UNi5Ge3 (Pnma): theory against experiment

Volume: calculated: r2SCAN meta-GGA 13.85 Å³/atom | lab: 14.04 Å³/atom (diffraction)